DFT results

crystal, symmetry, method, E_f [eV/atom], experiment
Zr2Be, I4/mcm, r2SCAN meta-GGA, -0.08, -
K2H(NH2), Cm, HSE06+D3, -0.38, -
tin(II) bromide iodide, Pnma, r2SCAN+rVV10, -0.69, -
PbMg3Se4, Pm-3m, r2SCAN+rVV10, -1.15, -
Li2MoAgB4, P-6m2, r2SCAN+rVV10, -0.30, -
rock-salt manganese(II) oxide, -, r2SCAN+U, -1.97, "formation enthalpy -385.2 kJ/mol (powder, tabulated thermochemical value)"
B2 tin telluride, -, r2SCAN+rVV10, 0.00, SnTe (Fm-3m): formation enthalpy -60.7 kJ/mol (298 K)
Hg4O, Pmma, r2SCAN+rVV10, -0.11, -